First-principles data

Compound  Space group  Case  Theory  Remark  Result  measured
B1 TaC  -  -  HSEsol  -  a 4.427 angstrom  a = 4.46 Å (fcc)
ThSi2-type BaGe₂  -  -  revPBE  -  a 4.862 angstrom; unit-cell parameter c 14.986 angstrom  a = 4.755, c = 14.731 Å (diffraction)
Eu₃Fe₅O₁₂  Ia3̄d  -  DFT-r2SCAN  -  compression modulus 152 GPa  bulk modulus = 155 GPa (garnet, single crystal, 298 K, from single-crystal stiffnesses)
TiFe  Pm-3m  -  r2SCAN+D3  -  compression modulus 213 GPa  -
δ-CsSnI₃  -  -  MS2  -  a 10.610 angstrom; unit cell dimension b 4.790 angstrom; unit-cell parameter c 17.928 angstrom  a = 10.35, b = 4.763, c = 17.684 Å (300 K, X-ray diffraction, on the paper's own axes)
CsErZnSe3  Cmcm  -  MS2  -  volume 30 Å^3/atom  volume = 29.45 Å³/atom (153 K, diffraction)
natisite-type Li₂TiGeO₅  -  -  DFT-HSE06  -  calculated minimum direct band gap 5.90 eV  -
cubic double perovskite Ba₂MgWO₆  -  -  PBE+U  -  ε(0) 25  static permittivity = 20 (perovskite, ceramic, microwave frequency)
SrMgF4  P21  -  B3LYP  -  volume 14 Å^3/atom  volume = 13.31 Å³/atom (298 K, diffraction)
cubic SiB₆  -  -  DFT-r2SCAN  -  volume 10 Å^3/atom  volume = 10.06 Å³/atom (diffraction)
cubic diamond (C)  -  -  r2SCAN0  -  volume 6 Å^3/atom  volume = 5.67 Å³/atom (303 K, diffraction)
α-P₄S₃  -  -  DFT-PBEsol  -  a 10.264 angstrom; unit cell dimension b 9.448 angstrom; unit-cell parameter c 14.160 angstrom  a = 10.456, b = 9.548, c = 13.625 Å (diffraction, on the paper's own axes)
YFe₃  R3̄m  -  r2SCAN0  -  volume 17 Å^3/atom  -
rhombohedral perovskite CsGeBr₃  -  -  r2SCAN+rVV10  -  formation enthalpy -1.2 eV/atom  -
orthoferrite YbFeO₃  -  -  PBE+D3  -  net magnetization 0.7 Bohr magnetons per atom  saturation moment per atom = 0.009 μB (orthoferrite, in a saturating field, weak ferromagnetic moment of canted antiferromagnet)
HfRh₃  Pm3̄m  -  BEEF-vdW  -  net magnetization 0.0 Bohr magnetons per atom  -
HoN  Fm-3m  -  PBE+D3  -  volume 14 Å^3/atom  volume = 14.44 Å³/atom (diffraction)
Na₂In₂GeS₆  Cc  -  B3LYP  -  calculated band gap 3.5 eV  band gap = 3.17 eV (powder, 298 K, UV-vis diffuse reflectance)
LaIr₃  R3̄m  -  rVV10  -  a 5.471 angstrom; unit-cell parameter c 26.982 angstrom  a = 5.32, c = 26.34 Å (rhombohedral PuNi3 type, hexagonal setting, diffraction)
RbAuI3  C2/m  on the r2SCAN+rVV10 structure  PBEsol with ACBN0's U's  -  calculated band gap 0.5 eV  band gap = 1.11 eV (distorted double perovskite, monoclinic, powder absorption spectroscopy)
InTe  Fm-3m  -  r2SCAN, corrected for spin-orbit coupling  -  formation enthalpy -0.4 eV/atom  InTe (I4/mcm): formation enthalpy = -71.2 kJ/mol (298.15 K, direct synthesis in a calorimetric bomb)
Ni3Ti-type TiPd₃  -  -  revPBE+D3  -  volume 14 Å^3/atom  TiPd3 (Pm-3m): volume = 13.94 Å³/atom (diffraction)
chalcopyrite CuGaS₂  -  -  DFT-PBE  -  formation enthalpy -0.6 eV/atom  -
stannite Cu₂ZnGeSe₄  -  -  DFT-PBE  -  volume 23 Å^3/atom  volume = 21.73 Å³/atom (diffraction)
Ba₂YCu₃O₇  Pmmm  -  rVV10  -  formation enthalpy -2.0 eV/atom  formation enthalpy = -2660 kJ/mol (solution calorimetry)
AgBiP2Se6  R-3  -  vdW-DF2  -  a 6.975 angstrom; unit-cell parameter c 41.614 angstrom  a = 6.652, c = 39.615 Å (293 K, diffraction)
Tl₂Hg₃S₄  C2/c  geometry: r2SCAN-rVV10  r2SCAN+rVV10 with independent particles and HSE06's gap, where absorption reaches 1 per μm  by direct transitions alone, 0.14 eV above the indirect gap  calculated opt. band gap 2.46 eV  optical gap = 2.05 eV (at an unstated temperature)
1T-ZrS₂  -  -  PET-MAD (a learned potential that was trained on r2SCAN), at its own relaxed structure and not DFT's  -  formation enthalpy -1.8 eV/atom  formation enthalpy = -573 kJ/mol (powder, assessed value from the OECD NEA thermochemical review)
Ni₂MnGa  Fm3̄m  -  DFT-r2SCAN  -  formation enthalpy -0.4 eV/atom  formation enthalpy = -119.2 kJ/mol (298 K, direct reaction calorimetry)
CrC₆O₆  Pnma  -  optB88-vdW  -  a 11.436 angstrom; unit cell dimension b 10.856 angstrom; unit-cell parameter c 6.158 angstrom  a = 11.474, b = 10.894, c = 6.189 Å (11 K, diffraction, on the paper's own axes)
orthorhombic As₂O₅  -  -  DFT-HSE06  -  calculated minimum direct band gap 3.72 eV  -
chalcopyrite AgGaSe2  I-42d  -  HSEsol  -  calculated minimum direct band gap 1.35 eV  band gap = 1.79 eV (single crystal, 80 K, optical absorption edge)